{"compound": "NaNiO2", "space_group": "P2/c", "method": "HSE06", "largest atomic spin magnetic moment [Bohr magnetons]": 0.886, "measured": "NaNiO2 (monoclinic Jahn-Teller distorted layered structure, C2/m): ordered moment = 1 μB (powder, for Ni, neutron diffraction)"}
{"compound": "Cl5MoORb2", "space_group": "I4mm, no. 107", "system": "-1% biaxial strain in the (110) plane", "method": "PBEsol", "largest atomic spin magnetic moment [Bohr magnetons]": 0.808, "elastic strain energy [meV per atom]": 0.468, "average in-plane stress (tensile positive) [GPa]": -0.219}
{"compound": "CrI6Mn2", "space_group": "C2/m, no. 12", "system": "+1% biaxial strain in the (001) plane", "method": "PBEsol+SOC", "largest atomic spin magnetic moment [Bohr magnetons]": 4.360, "maximum absolute local orbital moment [Bohr magnetons]": 0.060}
{"compound": "CuAs2O4", "space_group": "P42/mbc", "system": "+1.5% biaxial strain in the (110) plane, other dimensions held", "method": "rev-vdW-DF2", "largest atomic spin magnetic moment [Bohr magnetons]": 0.609, "elastic strain energy [meV per atom]": 2.060, "average in-plane stress (tensile positive) [GPa]": 1.653}